First-principles data

MS1 predicts that tetragonal Ca1 Cu2 Mg2 (I4/mmm, #139) has a volume of 20.7 Å³ per atom.
HSE12 gives tetragonal Cd1 Cl4 Hg3 Tl4 (I-42m, #121) a volume of 31.5 Å³ per atom.
r²SCAN+rVV10 gives trigonal In3 La1 N6 Sc2 (P3m1, #156) a volume of 13.0 Å³ per atom.
r²SCAN+D3(BJ) predicts that orthorhombic ordered Ga0.8In0.2N (Immm, #71) has a volume of 10.0 Å³ per atom.
EAM (force field) predicts that tetragonal Co1 Ni1 Pt4 (P4/mmm, #123) has a volume of 13.5 Å³ per atom.
LDA predicts that tetragonal Sc1 Sr2 (I4/mmm, #139) has a volume of 35.9 Å³ per atom.
r²SCAN predicts that C11b Ti2Pd has a volume of 16.0 Å³ per atom. In experiments on it, the volume is 16.00 Å³/atom (diffraction).
PBEsol predicts that tetragonal B4 In1 P4 Sb1 (I-4, #82) has a volume of 14.8 Å³ per atom.
MACE-MPA-0 (machine-learned potential) predicts that rhombohedral Mn1 Ta2 V3 (R-3m, #166) has a volume of 14.7 Å³ per atom.
HSE06 gives hexagonal Ga1 Mg1 Pd1 (P-6m2, #187) a volume of 16.5 Å³ per atom.
r²SCAN+rVV10 gives orthorhombic Lu1 O3 (Cmcm, #63) (+1% (001) biaxial strain) a volume of 11.1 Å³ per atom.
HSE06 gives rhombohedral Cd4 S1 Se2 Te1 (R3m, #160) (+1% (10-10) biaxial strain) a volume of 29.9 Å³ per atom.
MS-PBEl gives TaMoVCrC2 (P4mm) (-2% uniaxial strain along [110]) a volume of 11.3 Å³ per atom.
BLYP predicts that monoclinic Hf2 O7 Sc2 (C2/m, #12) has a volume of 15.3 Å³ per atom.
r²SCAN+D3(BJ)-ATM gives monoclinic Cd1 Hg5 Se2 Te4 (C2, #5) a volume of 32.9 Å³ per atom.
r²SCAN gives tetragonal Ag1 Al1 Ca2 Te4 (I-42m, #121) a volume of 37.3 Å³ per atom.
HSE06 predicts that tetragonal Cs2 K1 Rb1 S2 (P-4m2, #115) has a volume of 41.5 Å³ per atom.
PBEsol predicts that orthorhombic Al5 Pt1 Ti1 W1 (Pmm2, #25) has a volume of 15.0 Å³ per atom.
r²SCAN+rVV10 gives tetragonal Cu1 Ni1 Sn4 (P4/mmm, #123) a volume of 20.8 Å³ per atom.
HISS predicts that tetragonal Ge1 La1 Ru1 (P4/nmm, #129) has a volume of 22.1 Å³ per atom.
vdW-DF-C09 predicts that cubic sodium sulphide has a volume of 23.3 Å³ per atom. In the lab, it shows a volume of 23.39 Å³/atom (diffraction).
AM05 predicts that Mn2CoIn (F-43m) (remark: not the ground state) has a volume of 13.9 Å³ per atom.
MACE-MPA-0 (machine-learned potential) predicts that rhombohedral In2 O6 Sn1 Zn1 (R3, #146) (ε_[0001] = -2.4%, uniaxial) has a volume of 12.3 Å³ per atom.
HSE06 predicts that monoclinic Cd1 Cu2 S1 Se3 Si1 (Cm, #8) (ε_[100] = -0.8%, uniaxial) has a volume of 21.8 Å³ per atom.
PBEsol gives tetragonal Fr4 Na4 Se3 Te1 (I4mm, #107) a volume of 35.3 Å³ per atom.
r²SCAN+D3(BJ) predicts that monoclinic hafnium disulfide (HfS2) (C2/m, #12) has a volume of 22.6 Å³ per atom.
PET-OMAD-S (machine-learned potential) gives trigonal Bi2 O6 Sr1 (P-31m, #162) a volume of 15.9 Å³ per atom. As measured, it has a volume of 15.77 Å³/atom (diffraction).
SOGGA11 gives SrAuSb (Amm2) a volume of 30.3 Å³ per atom. In experiments on SrAuSb (P63/mmc), the volume is 27.40 Å³/atom (diffraction).
HSE06 gives ScGaN2 (Cm) (+2% uniaxial strain along [010]) a volume of 12.5 Å³ per atom.
r²SCAN predicts that tetragonal Rh3 Ta2 Y1 (P4/mmm, #123) has a volume of 17.6 Å³ per atom.
HSE06 predicts that tetragonal Ba2 F2 Hg1 Te2 (P-4m2, #115) has a volume of 28.5 Å³ per atom.
LDA predicts that 2H-tungsten disulfide (P63/mmc, #194) has a volume of 16.9 Å³ per atom. Experimentally, it has a volume of 17.68 Å³/atom (diffraction).